HSE06 predicts that TiSnO4 (P-421m) has a volume of 11.2 Å³/atom.

r²SCAN predicts that La2NiRh (Amm2) has a volume of 23.2 Å³/atom.

r2SCAN+rVV10 gives La6RuBi2 (P-62m, no. 189) a volume of 31.8 Å³/atom.

PBEsol gives CeMo2Si2C (P4/mmm, no. 123) a volume of 15.4 Å³/atom.

r²SCAN gives Li2CuAl2 (R-3m, no. 166) a volume of 13.7 Å³/atom.

HSEsol gives Ca7Ag16SnTe16 (P-3m1, no. 164) a volume of 26.6 Å³/atom.

r2SCAN+rVV10 gives Nb3VTe8 (P-6m2) a volume of 27.1 Å³/atom.

HSE06 gives BiScSe3 (P21/m, no. 11) a volume of 28.7 Å³/atom.

r²SCAN predicts that MgZnSe2 (I-42d, no. 122) has a volume of 24.5 Å³/atom.

In experiments on TeO2 (P41212), the volume is 14.66 Å³/atom (diffraction). HSE06 predicts that paratellurite (tellurium dioxide) has a volume of 15.4 Å³/atom.

r2SCAN+rVV10 gives AgCdGaTe3 (Cm, no. 8) a volume of 31.7 Å³/atom.

When Ca3Al2O6 (Pm-3m) is measured, the volume is 13.43 Å³/atom (diffraction). HSE06 predicts that tricalcium aluminate (R-3, no. 148) has a volume of 13.8 Å³/atom.

r²SCAN gives aluminum monosulfide (Pnnm, no. 58) a volume of 23.2 Å³/atom.

r2SCAN+rVV10 predicts that Hg5Ga2Se8 (I-4m2, no. 119) has a volume of 27.0 Å³/atom.

As measured, LaAlO3 (Pm-3m) has a volume of 11.11 Å³/atom (diffraction). r²SCAN predicts that lanthanum aluminate (Imma, no. 74) has a volume of 10.9 Å³/atom.

r²SCAN gives Na3Mg2SbS6 (C2/m, no. 12) a volume of 20.1 Å³/atom.